Compound; Case; Method; Theoretical minimum direct energy gap [eV]; experiment
cubic perovskite SrTiO3; -0.8% equibiaxial strain in (001); PBE0; 4.424; unstrained SrTiO3 (cubic perovskite, Pm-3m): smallest direct gap 3.77 eV (single crystal, 300 K, spectroscopic ellipsometry)
beta-GaS; +4.5% equibiaxial strain in (0001); GW (G₀W₀@PBE); 1.579; unstrained GaS (hexagonal layered, P63/mmc): smallest direct gap 3.1 eV